Simulation summary

Experiment gives unstrained Zn2InGaO5 (P63/mmc) an electron mass of 0.2 m_e (Seebeck coefficient against carrier density). DFT-PBE predicts that Zn2InGaO5 [P6_3/mmc, no. 194] ((0001)-plane biaxial strain: +4.5%, cell clamped out of plane) has a m_e* of 0.15 m_e.
DFT-PBE gives t-hafnium oxide (-3.6% (100) biaxial strain) a m_e* of 0.77 m_e.
RPBE predicts that Ag3FBr2 [P-3m1, no. 164] has a m_e* of 0.25 m_e.
DFT-PBEsol predicts that CdZnW2O8 [P2] (-2% biaxial strain in the (001) plane) has a m_e* of 2.16 m_e.
revPBE gives YSc2AlN4 [I-4m2, no. 119] a m_e* of 0.23 m_e.
DFT (LDA) predicts that SnGeSeTe [Pm, no. 6] (strained +5.4% in shear between [100] and [010]) (remark: doubtful: the gap is so narrow that the bands may be inverted) has a m_e* of 0.14 m_e.
vdW-DF gives MgCdGe2P4 [I-4, no. 82] ((001)-plane biaxial strain: +2.4%, cell clamped out of plane) a m_e* of 0.11 m_e.
PBE+D3(BJ) predicts that MgSn2ZnO4 [P4mm] (on the lattice of CdSn2ZnO4) (remark: doubtful) has a m_e* of 0.56 m_e.
DFT-PBEsol predicts that In6ClBr5 [C2/m] (remark: doubtful) has a m_e* of 0.13 m_e.
GLLB-SC predicts that ordered Mo0.5W0.5O3 [P4mm, no. 99] (+2.4% (110) biaxial strain) (remark: doubtful: the cells may differ in a second way, such as a distortion that only some of them made, so their differences needn't come from the stated change) has a m_e* of 0.39 m_e.
DFT-PBEsol predicts that KBiHf2O6 [Amm2, no. 38] (at a pressure of 15 GPa) (remark: doubtful) has a m_e* of 0.53 m_e.
DFT-PBEsol predicts that Li2PbHfSe4 [Pmm2, no. 25] (at a pressure of 1 GPa) has a m_e* of 0.40 m_e.